Computed values

According to PET-MAD-S 1.6 (machine-learned potential), rhombohedral Al4C3 [R-3m, No. 166] (+1% uniaxial strain along [11-20]) has a cell volume per atom of 11.6 Å^3/atom. Experimentally, unstrained Al4C3 (R-3m) has a volume of 11.42 Å³/atom (diffraction).

According to PET-OMAD-S (machine-learned potential), monoclinic HfSn2PtS8 [C2/m, No. 12] (-1.5% biaxial strain in the (100) plane) has a frequency of the lowest Γ-point optical mode (negative values denote imaginary frequencies) of -50.12 cm⁻¹.

At the DFT (LDA) level, La3ZnGa2 [P4/mmm] shows a cell volume per atom of 25.1 Å^3/atom.

According to DFT-r2SCAN, rhombohedral GaAl2B2P5 [R3m, No. 160] (on the lattice of GaAl2B2As5) (remark: without LO-TO splitting) has a maximum zone-center phonon frequency (no LO-TO splitting) of 690 cm⁻¹.

According to DFT-r2SCAN, rhombohedral Sr2CuSi [R3m, No. 160] (on the lattice of Sr2CuGa) (remark: doubtful: two programs disagree under PBEsol) has a DOS near E_F (about ±0.2 eV) of 0.595 states/eV per atom, an intraband plasma frequency ω_p (E ∥ ab) of 2.959 eV, a c-axis unscreened plasma energy of 1.566 eV, a direction-averaged resistivity scaling figure of merit (ρ_0λ) of 30.09 10⁻¹⁶ Ω m², an in-plane ρ_0 × λ (⊥ c) of 23.72 10⁻¹⁶ Ω m² and a product of resistivity and electron mean free path along the c direction of 65.14 10⁻¹⁶ Ω m².

According to DFT-PBEsol, orthorhombic Hf2ZrTa3Ti6 [Cmmm, No. 65] (on the lattice of Hf2ZrTa3Mn6) has a frequency of the lowest Γ-point optical mode (negative values denote imaginary frequencies) of 56.72 cm⁻¹.

According to DFT-HSE06, trigonal CoNiCuGa2 [P3m1, No. 156] has a DOS near E_F (about ±0.2 eV) of 0.403 states/eV per atom, a Hill shear modulus of 50.31 GPa, an E_VRH of 135.1 GPa, a c11 of 227.4 GPa, a c12 of 123.7 GPa and a c13 of 77.66 GPa.

At the DFT-r2SCAN level, rhombohedral Ga4BAs5 [R3m, No. 160] (-1% uniaxial strain along [11-20]) (remark: without LO-TO splitting) shows a maximum zone-center phonon frequency (no LO-TO splitting) of 637 cm⁻¹.